## alpha-Ti (space group P63/mmc)
r2SCAN results
volume: 17.3 Å³/atom
experiment: volume 17.66 Å³/atom (diffraction)

## tetragonal CuAgI2 (copper silver iodide) (space group #115)
vdW-DF results
volume: 35.3 Å³/atom

## CoTe (space group P63/mmc)
r2SCAN results
volume: 17.2 Å³/atom

## orthorhombic intermetallic TaWMo2 (space group #35)
PET-OMAD-S (machine-learned potential) results
volume: 15.9 Å³/atom

## orthorhombic HfSn3O8 (hafnium tin oxide) (space group #71)
PET-OMAD-S (machine-learned potential) results
volume: 12.3 Å³/atom

## cubic intermetallic TiNi2Sn (space group #225)
PBEsol results
volume: 13.8 Å³/atom
experiment: volume 14.11 Å³/atom (diffraction)

## AlB2-type VB2 (space group #191)
LDA results
volume: 7.5 Å³/atom
experiment: volume 7.93 Å³/atom (295 K, diffraction)

## cubic BN
PBEsol results
volume: 5.9 Å³/atom
experiment: volume 5.91 Å³/atom (diffraction)

## AlB2-type TaB2 (space group P6/mmm)
PBEsol results
volume: 9.0 Å³/atom
experiment: volume 8.90 Å³/atom (diffraction)

## hexagonal CdTe (cadmium telluride) (space group #194)
AM05 results
volume: 27.6 Å³/atom
experiment: CdTe (F-43m): volume 34.01 Å³/atom (diffraction)

## wurtzite BP (space group #186), external pressure of 4 GPa
r2SCAN results
volume: 11.4 Å³/atom
experiment: BP (F-43m) at ambient pressure: volume 11.77 Å³/atom (diffraction)

## ZrAg2Zn (space group Fm-3m)
PET-OMAD-S (machine-learned potential) results
volume: 17.2 Å³/atom

## β-Li3Sb, ε_biax = +1.6% in the (001) plane
LDA results
volume: 16.7 Å³/atom
experiment: unstrained Li3Sb (Fm-3m): volume 17.64 Å³/atom (diffraction)

## Ga2ScInN4 (space group R-3m)
PBEsol results
volume: 10.6 Å³/atom

## NaBiTe2 (space group R-3m)
PET-OMat-S (machine-learned potential) results
volume: 33.7 Å³/atom

## monoclinic NbAs2 (niobium arsenide) (space group #12)
PBEsol results
volume: 17.7 Å³/atom
experiment: volume 18.01 Å³/atom (295 K, diffraction)